crystal & symmetry & functional & θ$_D$^el [K] & observed \\
\hline
SnGe$_3$Te$_4$ & R$\bar{3}$m & PBE & 263.8 & - \\
GaAlN$_2$ & R3m & PBE & 723.1 & - \\
WCoAl$_2$ & P4/mmm & PBEsol & 417.6 & - \\
CdSnAs2 & P-4m2 & PET-OMat-S (machine-learned potential) & 200.1 & CdSnAs2 (chalcopyrite, I-42d): Debye temperature = 228 K (ceramic, calorimetric, heat capacity) \\
Zn$_2$SeTe & P3m1 & LDA & 252.5 & - \\
TaVSi$_4$ & C222 & PET-OMat-S (machine-learned potential) & 593.7 & - \\
ScInAl2O6 & P-3m1 & PBEsol & 677.3 & - \\
Pb$_3$Ge$_5$ & Pm & PBE & 186.8 & - \\
In$_2$GaBAs$_4$ & Pm & SevenNet-0 (machine-learned potential) & 221.0 & - \\
hcp Hf & P6$_3$/mmc & PBEsol & 242.0 & Debye temperature = 252 K (compiled low-temperature limit) \\
YGa$_2$InN$_4$ & P2/m & r2SCAN & 481.3 & - \\
HfZrGeO$_6$ & P3m1 & PBE & 471.6 & - \\
Zr$_2$N$_2$O & I4/mmm & MACE-MPA-0 (machine-learned potential) & 279.0 & - \\
InNaSe & P4/mmm & PBE & 169.8 & - \\
GaP & R$\bar{3}$m & PBE & 411.1 & GaP (zincblende, F-43m): Debye temperature = 460 K (0 K) \\
GeTiO$_4$ & Cmmm & PBE & 736.6 & - \\